With PBEsol+DMFT, we obtain for Ti6Al3CN2 (C2/m) a theoretical bandgap energy of 0.00 eV. With HSE06, we obtain for rhombohedral Ta2W5 intermetallic (#166) (remark: doubtful: it includes the strain energy of another functional's geometry) an E_form of -0.10 eV atom⁻¹. With HISS, we obtain for orthorhombic LaFe2SbAs (#63) (remark: doubtful: the cell isn't fully relaxed) a DOS within ~0.2 eV of E_F of 0.305 states/eV per atom, a spin polarisation near the Fermi level of -37.55 % and a highest spin magnetic moment among all atomic sites of 3.281 μB. Calculations on cubic CdNbCu4 intermetallic (#216) with PET-OMat-S (machine-learned potential) yield a softest optical mode frequency at q = 0 (negative if unstable) of 89.16 cm-1. With PBEsol, we obtain for tetragonal MoAg2Cu intermetallic (#139) a theoretical bandgap energy of 0.00 eV. Calculations on tetragonal Nb2Rh intermetallic (#140) with PBEsol (remark: without LO-TO splitting) yield a highest optical phonon frequency at Γ of 316 cm-1. Calculations on ScNiSn (F-43m) with mBEEF yield a volume per atom of 19.1 A^3/atom. In experiments on ScNiSn (Pnma), the volume is 18.03 Å³/atom (diffraction). With vdW-DF-cx+U, we obtain for triclinic MnGa2S2Se2 (#1) a highest spin magnetic moment among all atomic sites of 4.552 μB.